1. MoSe₂, sheet: WC conduction band minimum below the vacuum level 3.97 eV
2. CdAuLi₂ in Fm-3m, neutral Cd-on-Au antisite, 32-atom cell: DFT-PBE mean density of states in a window of roughly ±0.4 eV centred on E_F 0.291 states/eV per atom
3. FeB-type YNi in Pnma, (010) surface, 6.1 Å film: DFT-PBEsol E_surf 1.44 J/m2
4. CsCl-type LiHg in Pm-3m, (110) surface, 6.9 Å film: DFT (LDA) mean density of states in a window of roughly ±0.2 eV centred on E_F 0.334 states/eV per atom
5. PdPTe in Cm: DFT (LDA) E_f -0.21 eV per atom
6. ordered In₀.₅Ga₀.₅As₀.₅Sb₀.₅ in P3m1, (11-20) surface plane, 8.6 Å film: DFT-PBEsol conduction band minimum below the vacuum level 3.86 eV
7. MoTe2 in P21/m, sheet, 1 layer: PBE+D3(BJ) cleavage energy 0.58 J/m2
8. FeMnO₂ in I4₁/amd: DFT (LDA) magnetic moment 2.08 Bohr magnetons per atom
9. CoMnAs in Pmm2, (100) surface plane, 5.3 Å film: DFT (LDA) mean density of states in a window of roughly ±0.2 eV centred on E_F 0.951 states/eV per atom, spin polarisation of the electronic states near the Fermi level -38.30 %, largest on-site spin moment 3.663 μ_B
10. Sn2GeSeTe2 in P21/m, (010) surface, 8.7 Å film: HSE06@PBE calculated VBM–CBM gap 0.96 eV
11. SnBi₂NiO₆ in R3: DFT-PBEsol largest on-site spin moment 1.537 μ_B
12. ferroelectric LiTaO3 in R3c, (11-20) surface, 10.3 Å film: DFT-PBEsol E_surf 1.32 J/m2
13. Al₂InAs₃ in P3m1, (11-20) surface plane, 8.3 Å film: optB86b-vdW (remark: doubtful: it includes the strain energy of another functional's geometry) E_surf 0.75 J/m2
14. ordered ZnS₀.₅Se₀.₅ in Cm, (010) surface plane, 9.7 Å film: PET-OMAD-S (machine-learned potential) E_surf 0.44 J/m2
15. AlKF₄ in P4/mbm: PBE0@PBE calculated largest gap near E_F 10.19 eV, calculated ε(lowest unoccupied) − ε(highest occupied) 10.19 eV
16. rock-salt CaSe, (110) surface plane, 8.3 Å film: MS2 conduction band minimum below the vacuum level 2.10 eV [experiment: CaSe (Fm-3m): electron affinity 2.32 eV (temperature dependence of conductivity and thermionic emission)]